Simulation summary

## SrGd2O4 (Pnma)
r²SCAN, quasi-harmonic to first order results
mean linear thermal expansion at 300 K by r2SCAN: 11.3 10⁻⁶/K
mean linear thermal expansion from 300 to 1000 K by r2SCAN: 12.33 10⁻⁶/K
mean Grüneisen parameter at 300 K by r2SCAN: 1.48
thermal pressure coefficient at 300 K by r2SCAN: 3.46 MPa/K

## Ba3Cr2S6 (R-3c)
HSE06 results
calculated least direct gap: 2.18 eV
calculated band gap with spin-orbit coupling: 2.08 eV

## scandium titanium nitride (ScTi3N4) (I4/mmm)
r2SCAN results
volume: 9.9 Å³ per atom

## strontium gallium silicide (Sr4GaSi3) (Pmm2)
anisotropic Eliashberg theory in r²SCAN results
superconducting temperature by anisotropic Eliashberg theory in r2SCAN, with any correction for spin-orbit coupling: 0.0 K

## CsAs5S8 (Cm)
r²SCAN+rVV10 results
energy of formation: -0.28 eV per atom

## barium aluminum bromide (Ba2Al2Br) (P63/mmc)
TASK results
calculated band gap: 0.00 eV

## half-Heusler NiLuSb (F-43m)
r2SCAN results
volume: 20.2 Å³ per atom
expt.: volume = 20.04 Å³/atom (diffraction)

## Na2Y2O7B2 (P21/c)
HSE06 results
calculated least direct gap: 6.22 eV
calculated band gap with spin-orbit coupling: 6.18 eV

## La2Te (I4/mmm), (112) surface
PBEsol results
surface energy: 0.78 J/m²

## sinhalite (AlMgBO4)
r2SCAN results
shear modulus: 122 GPa
Young's modulus: 299 GPa

## La5Sn3 intermetallic (P63/mcm)
Meep, on r²SCAN+rVV10 results
contrast of the mask's dense lines: 92.2 %
mask's difference in best focus between two pitches: 14.6 nm

## Ga2SiTe (I-42d)
HSE06 results
static permittivity: 14.1